First-principles data

| formula | symmetry | case | method | remark | result | measured |
|---|---|---|---|---|---|---|
| HgAgSI | P2₁2₁2₁, #19 | (010) facet, 11.3 Å thick layer | r2SCAN | - | ionization energy 6.1 eV | - |
| K3BP2 | C2/c | - | HSE06 | - | theoretical widest gap near the Fermi level 2.353 eV; theoretical gap between filled and empty levels 2.353 eV | - |
| BiTiHf | Pnma, #62 | (001) facet, 9.1 Å thick layer | r2SCAN | - | work function 4.0 eV | - |
| InHgPSe | R3m, #160 | (112̄0) facet, 8.4 Å thick layer | HSE06 | - | theoretical smallest direct gap 1.687 eV | - |
| AlCo₂Ir | - | thin film exposing the (110) face, t ≈ 7 Å, outermost Al atoms replaced with Ga | HSE06 | doubtful | work function 4.3 eV | - |
| Mo₂Nb₂TaSi₁₀ | Fmmm, #69 | neutral Ta_Nb defect, 45-atom cell, μi = μi(pure element) | HSE06 | doubtful: it includes the strain energy of another functional's geometry | defect formation energy 0.2 eV | - |
| HgZrS₂ | R3̄m, #166 | - | HSE06 | - | theoretical band gap 0.5 eV | - |
| AlPdZrLi | F4̄3m, #216 | Hf_Zr defect, site fraction 1/8 | WC | doubtful: it includes the strain energy of another functional's geometry | substitution energy 0.1 eV | - |
| Rh₂Cr₂VTa₇ | Cm, #8 | - | OFR2 | doubtful: it includes the strain energy of another functional's geometry | energy of formation -0.1 eV/atom | - |
| InHgTlBr₅Cl | P1, #1 | - | r2SCAN | doubtful: the cell and its end members may not have kept one structure | energy of mixing from TlHgInCl6 and TlHgInBr6 in the P312 structure -1.547 meV/atom | - |
| LaBSiO5 | P31 | neutral Si interstitial, 24-atom cell | HSE06 | - | theoretical widest gap near the Fermi level 3.541 eV; theoretical gap between filled and empty levels 3.541 eV | - |
| VHf₅C₂N₄ | P3m1, #156 | - | r2SCAN+rVV10 | - | density of states within about 0.4 eV of the Fermi level 0.320 states/eV per atom | - |
| Ru4FeAl5 | P4/mmm | (110) surface, 8.4 Å film | HSE06 | doubtful: it includes the strain energy of another functional's geometry | surface energy 2.2 J/m2 | - |
| W2Cr | - | (101) film, about 12 Å thick ({310} on the underlying cubic axes) | HSE06 | - | work function 3.7 eV | - |
| Ti2ZnSb3 | P-4m2 | neutral Zn-on-Sb antisite (5-fold site), 24-atom cell, from the pure elements | SOGGA | doubtful: it includes the strain energy of another functional's geometry | defect formation energy 1.9 eV | - |
| GaPu₃ | Pm3̄m, #221 | (311) facet, 6.7 Å thick layer | PBEsol | not the ground state | net moment 4.4 μB/atom | - |
| Al₃CuRu₂ | P4/nmm, #129 | (100) facet, 4.2 Å thick layer | HSE06 | doubtful: it includes the strain energy of another functional's geometry | surface energy 2.1 J/m2 | - |
| VPt6Pd | P4/mmm | - | LAK | - | density of states within about 0.4 eV of the Fermi level 1.009 states/eV per atom | - |
| Al₃FeMn₂ | P4/mmm, #123 | - | r2SCAN | doubtful: it includes the strain energy of another functional's geometry | energy of formation -0.2 eV/atom | - |
| wolframite-type MgWO4 | P2/c | Bi substituting for W, 1 in 8 | r2SCAN | - | theoretical widest gap near the Fermi level 2.719 eV; theoretical gap between filled and empty levels 0.000 eV | MgWO4 (P2/c): optical gap 4.17 eV (at an unstated temperature, by ultraviolet–visible spectroscopy, on a sample made by solid-state reaction) |
| nevskite (BiSe) | - | vanadium dopant on a bismuth site (site 1 of 3), site fraction 1/18 | rVV10 | doubtful: the moment doesn't fit the electron count, so bands are partly filled on this k-mesh | net spin moment of the cell 2.222 μB; largest spin moment on one atom 2.093 μB | - |
| ThFr₂I₆ | P3̄m1, #164 | (101̄0) facet, 14.5 Å thick layer | HSE06 | - | ionization energy 6.3 eV | - |
| Nb4MoSSe9 | R3m | Sb substituting for Se (site 8 of 9), 11.1% Sb | rVV10 | - | density of states within about 0.4 eV of the Fermi level 0.599 states/eV per atom; spin polarisation near the Fermi level -0.76 %; largest spin moment on one atom 0.176 μB | - |
| Zn₂BeTe₃ | Imm2, #44 | (100) facet, 10.4 Å thick layer | LDA | - | electron affinity 3.6 eV | - |